Calculated properties

formula	symmetry	system	theory	remark	result	experimental value
Ge2Sc2Te5	P-3m1	-	rVV10	-	hole conductivity effective mass (directional harmonic mean) 0.804 mₑ	-
Al3GaInAs5	R3m	(0001) plane strained biaxially by +1.5%, remaining dimensions unchanged	HSEsol	-	calculated energy band gap 0.89 eV	-
TaLi2PO6	R-3	-	PET-OMat-S (machine-learned potential)	-	lowest zone-centre optic mode frequency (negative when imaginary) 142.6 cm⁻¹	-
V2Zr2HfN5	R-3m	-	GGA-PBEsol	-	lattice parameter a 3.115 Å; c 37.12 Å; theoretical density 8.513 g/cm³; average nearest-neighbor distance ⟨d_NN⟩ 2.157 Å	-
NbTaGe4	F222	-	r²SCAN	-	theoretical density 9.612 g/cm³; average nearest-neighbor distance ⟨d_NN⟩ 2.617 Å; lattice parameter a 4.979 Å; lattice parameter b 8.825 Å; c 8.875 Å; average Ta-site bond length (10 nearest neighbors) 2.817 Å	-
MgZnSc4Se8	F-43m	-2% biaxial strain in the (001) plane	DFT-LDA	-	calculated minimum direct energy gap 0.272 eV	-
W2SSe3	-	sheet	HSE03	doubtful	E_vac − E_CBM 3.45 eV	-
Ni3Y	Pm-3m	-	r2SCAN+rVV10	-	E_f -0.17 eV atom⁻¹	-
GaIn3Pt2	P-4m2	pressure: 3 GPa	GGA-PBE	-	average volume per atom 20.8 A^3/atom	-
VTaZrLu	Pmm2	-	RPBE	-	mean density of states in a window of roughly ±0.2 eV centred on E_F 1.012 states/eV per atom; average Fermi velocity 3.127 10⁵ m/s	-
AlBaGeH	P3m1	-	GGA-PBEsol	-	hole conductivity effective mass (directional harmonic mean) 0.610 mₑ	-
Sn2GeSi	C2/m	-	LAK	-	E_f 0.15 eV atom⁻¹	-
Zr2SSe3	-	free-standing 2D crystal	GGA-PBEsol	-	calculated minimum direct energy gap 0.914 eV	-
Ni2Co4FeMn	P3m1	(0001) biaxial strain, ε = +1%	r²SCAN	-	mean density of states in a window of roughly ±0.2 eV centred on E_F 0.630 states/eV per atom; spin polarization around the Fermi energy -51.87 %; maximum local spin moment 3.123 μB	-
SnGeSb4Te8	P1	-	SevenNet-l3i5+D3(BJ) (machine-learned potential)	-	bulk modulus B 33 GPa	-
rutile VO2	P42/mnm	+2.4% biaxial strain in the (001) plane	MACE-MPA-0 (machine-learned potential)	-	average volume per atom 10.6 A^3/atom	unstrained VO2 (P42/mnm): volume = 9.77 Å³/atom (diffraction)